Computed values

tetragonal Ta₂IrPtCu₂Al₂ (space group P-4m2, #115) / DFT-r2SCAN / density of states within about 0.2 eV of the Fermi level: 0.373 states/eV per atom
orthorhombic Pt₄AgTiCu₄ (space group Pmmm, #47), (100) biaxial strain, ε = -1.5% / DFT (LDA) / density of states within about 0.2 eV of the Fermi level: 0.501 states/eV per atom
trigonal NbRuMo₄ (space group P3m1, #156) / HISS / density of states within about 0.2 eV of the Fermi level: 0.547 states/eV per atom
LaMnGe (space group P4/nmm) / DFT-r2SCAN (remark: doubtful: it relaxed to a cell whose proportions differ from the given one's by over 8%) / density of states within about 0.2 eV of the Fermi level: 0.466 states/eV per atom / spin polarisation near the Fermi level: -55.61 % / largest spin moment on one atom: 4.042 μB [lab value: ordered moment = 2.41 μB (for Mn, 280 K, neutron powder diffraction)]
trigonal LaCdSi₂ (space group P-3m1, #164) / DFT-HSE06 / density of states within about 0.2 eV of the Fermi level: 0.203 states/eV per atom / shear modulus (Hill average): 32.74 GPa / Young's modulus (Hill average): 84.97 GPa / elastic constant C11: 127.8 GPa / elastic constant C12: 46.79 GPa / elastic constant C13: 44.24 GPa
V4AuAlC2 (space group P-6m2) / OFR2 / density of states within about 0.2 eV of the Fermi level: 0.514 states/eV per atom
OsPt5 (space group Cmmm) / mBEEF / density of states within about 0.2 eV of the Fermi level: 1.190 states/eV per atom
hexagonal RuAg₃ (space group P-6m2, #187) / DFT-HSE06 / density of states within about 0.2 eV of the Fermi level: 0.377 states/eV per atom / spin polarisation near the Fermi level: -25.81 %
rhombohedral LaFeO₃ (space group R-3c, #167), -3% strain along the [0001] axis, no transverse cell relaxation / PBEsol+SOC / density of states within about 0.2 eV of the Fermi level: 0.635 states/eV per atom / largest spin moment on one atom: 2.897 μB / largest orbital moment on one atom, in size: 0.061 μB [lab value: unstrained LaFeO3 (orthorhombic perovskite, Pnma): ordered moment = 4.6 μB (for Fe)]
tetragonal BaMgAl (space group I4/mmm, #139), uniaxial strain ∥ [110]: +1% / TM / density of states within about 0.2 eV of the Fermi level: 0.685 states/eV per atom / energy relative to the unstrained cell: 0.503 meV/atom / uniaxial stress, positive in tension: 0.496 GPa
Ag3In (space group P-6m2), on the lattice of Ag3Al / DFT-HSE06 / density of states within about 0.2 eV of the Fermi level: 0.153 states/eV per atom / mean Fermi velocity: 14.64 10⁵ m/s
In2B3P4As (space group R3m) / HSE12s / density of states within about 0.2 eV of the Fermi level: 0.156 states/eV per atom
trigonal ZrPt₂S₂Te₄ (space group P3m1, #156), at 1.5 gigapascals / optB88-vdW / density of states within about 0.2 eV of the Fermi level: 0.478 states/eV per atom
orthorhombic Zr₂Ru₃PtSi₃ (space group Amm2, #38) / DFT-HSE06 / density of states within about 0.2 eV of the Fermi level: 0.403 states/eV per atom
orthorhombic OsB₂ (space group Pmmn, #59), at 6 gigapascals / DFT-r2SCAN / density of states within about 0.2 eV of the Fermi level: 0.184 states/eV per atom / Drude plasma energy (mean over directions): 4.676 eV / resistivity times mean free path, ρλ (mean over directions): 15.42 10⁻¹⁶ Ω m²
orthorhombic Ag₄Al (space group Immm, #71) / GAM / density of states within about 0.2 eV of the Fermi level: 0.271 states/eV per atom
rhombohedral Ga₅PSb₄ (space group R3m, #160), at the lattice parameters of In₅PSb₄ / optB86b-vdW / density of states within about 0.2 eV of the Fermi level: 0.092 states/eV per atom
Sr2BiH2 (space group I4/mmm), on the lattice of Sr2BiF2 / DFT-PBEsol / density of states within about 0.2 eV of the Fermi level: 0.156 states/eV per atom
hexagonal CoMoN₂ (space group P6₃/mmc, #194) / DFT-PBEsol / density of states within about 0.2 eV of the Fermi level: 0.712 states/eV per atom / spin polarisation near the Fermi level: -72.25 % / shear modulus (Hill average): 114.8 GPa / Young's modulus (Hill average): 304.2 GPa / elastic constant C11: 526.6 GPa / elastic constant C12: 214.1 GPa
hexagonal YAuSi (space group P6₃mc, #186) / BEEF-vdW / density of states within about 0.2 eV of the Fermi level: 0.487 states/eV per atom
TiRhCu (space group I4mm) / DFT (LDA) / density of states within about 0.2 eV of the Fermi level: 0.522 states/eV per atom / mean Fermi velocity: 2.764 10⁵ m/s / Drude plasma energy (mean over directions): 3.146 eV / Drude plasma energy (in the basal plane): 3.142 eV / Drude plasma energy (along c): 3.156 eV / resistivity times mean free path, ρλ (mean over directions): 20.08 10⁻¹⁶ Ω m²
FeIr7 (space group Fm-3m), at 10 GPa / DFT-HSE06 (remark: not the ground state; doubtful) / density of states within about 0.2 eV of the Fermi level: 0.619 states/eV per atom
tetragonal Sc₃S₄ (space group I4/mmm, #139) / vdW-DF2 / density of states within about 0.2 eV of the Fermi level: 0.338 states/eV per atom
orthorhombic InTeS (space group Cmcm, #63), at 4.5 gigapascals / DFT-PBEsol (remark: doubtful: the k-mesh, or the interpolation on it, may be too coarse) / density of states within about 0.2 eV of the Fermi level: 0.206 states/eV per atom